compound  symmetry  case  method  result  experiment
UO2Br2  Pnma, No. 62  -  r²SCAN  V/N 23.6 Å^3/atom  -
PaIrAl  P-62m, No. 189  -  r²SCAN  calculated density 12.96 g cm⁻³; cohesive energy 6.66 eV atom⁻¹; density of states at the Fermi level 0.493 per eV per atom  -
CaTa2O6  Pmc21, No. 26  compare: structure  RPBE against the same structure  RPBE energy relative to the lower-energy structure reported for its trial 20 meV/atom  -
Pt2AgAu  R-3m, No. 166  -  r²SCAN  K_0 195 GPa; modulus of elasticity in shear 53 GPa; E 146 GPa  -
LiSmSe2  I41/amd, No. 141  -  GGA-PBE  V/N 24.7 Å^3/atom  -
TeO3  R32, No. 155  -  GGA-PBE  ΔE_f -0.61 eV atom⁻¹  TeO3 (R-3c): formation enthalpy = -348 kJ/mol (298 K)
BaTe2Cl  Cmcm, No. 63  -  optB86b-vdW  magnetic moment 0.00 μ_B/atom  -
MnReO4  Cm  -  r²SCAN  calculated density 7.77 g cm⁻³; energy above the lowest-energy combination of other phases 95 meV/atom; cohesive energy 5.46 eV atom⁻¹  -
Y2CBr  I41/amd, No. 141  -  r²SCAN  calculated density 5.45 g cm⁻³; energy above the lowest-energy combination of other phases 316 meV/atom; cohesive energy 5.14 eV atom⁻¹; density of states at the Fermi level 0.35 per eV per atom  -
SrBiO2I  C2/m, No. 12  -  r2SCAN+rVV10  calculated density 6.66 g cm⁻³; energy above the lowest-energy combination of other phases 20 meV/atom; cohesive energy 4.37 eV atom⁻¹  -
Be4MoO3N2  P3m1, No. 156  -  r²SCAN  calculated density 4.48 g cm⁻³; cohesive energy 6.01 eV atom⁻¹  -
rock-salt HgTe  Fm-3m, No. 225  -  r2SCAN+D4  magnetic moment 0.00 μ_B/atom  -
Mn2Ni2Pt3Au  Pmmm, No. 47  -  GGA-PBE  ΔE_f -0.23 eV atom⁻¹  -
Mn2Ir2Al  R-3m  -  r²SCAN  maximum local magnetic moment 3.73 μ_B; magnetisation μ_0M 0.02 T; magnitude of the spin polarization at the Fermi level 1 %; energy gain of the FM state over the most stable alternative spin configuration -86 meV per magnetic atom  -
RuRh2PtAl4  I4/mmm, No. 139  -  r²SCAN  ΔE_f -1.07 eV atom⁻¹  -
LiFe6Ge6  P6/mmm, No. 191  -  r²SCAN  maximum local magnetic moment 2.39 μ_B; magnetisation μ_0M 0.00 T; magnitude of the spin polarization at the Fermi level 0.0 %; energy gain of the FM state over the most stable alternative spin configuration -36.8 meV per magnetic atom  -
LiCuSc2Se4  R3m, No. 160  -  r²SCAN  calculated band gap E_g 1.01 eV  -
Tl3PaS4  I-43m, No. 217  -  r2SCAN+rVV10  V/N 28.2 Å^3/atom  -
Ba2SeI2  R-3m  -  HSE  calculated E_g (direct) 3.96 eV  -
NaMnCr2O6  C2/c  -  GGA-PBE  magnetic moment 0.80 μ_B/atom  -
SrZnOS  P63mc, No. 186  -  r2SCANh  calculated band gap E_g 3.83 eV  -
Ni2O(PO4)  I41/amd, No. 141  -  r²SCAN  magnetic moment 0.00 μ_B/atom  -
LaIr3Zn2  P6/mmm, No. 191  -  r²SCAN  ΔE_f -0.52 eV atom⁻¹  -
Rb2MgCrF6  P4/mmm, No. 123  -  r2SCAN+U  maximum local magnetic moment 3.17 μ_B; magnetisation μ_0M 0.00 T; energy gain of the FM state over the most stable alternative spin configuration -5 meV per magnetic atom  -
Mn3TiO2N2  Pmn21, No. 31  -  r2SCAN+rVV10  calculated E_g (direct) 1.81 eV  -
CaCr2Se4  Fd-3m, No. 227  -  r²SCAN  V/N 24.3 Å^3/atom  -
K3InBrCl3  Pm-3m, No. 221  -  HSE  calculated band gap E_g 3.14 eV  -
EuWN2H  P4/mmm  -  r²SCAN  bulk elastic modulus 199 GPa  -
RhVO4  P21/c  -  r²SCAN  ΔE_f -1.83 eV atom⁻¹  -
Ba2ZnSb2  Ibam, No. 72  -  HSE  calculated E_g (direct) 0.99 eV  -
Sr2Mg(BO3)2  C2/m  -  HSE  calculated E_g (direct) 6.59 eV  optical gap = 7.21 eV (single crystal, UV cut-off edge in transmission)
TiTaO4  Pc, No. 7  -  r2SCAN+U  calculated density 7.18 g cm⁻³; energy above the lowest-energy combination of other phases -50 meV/atom  -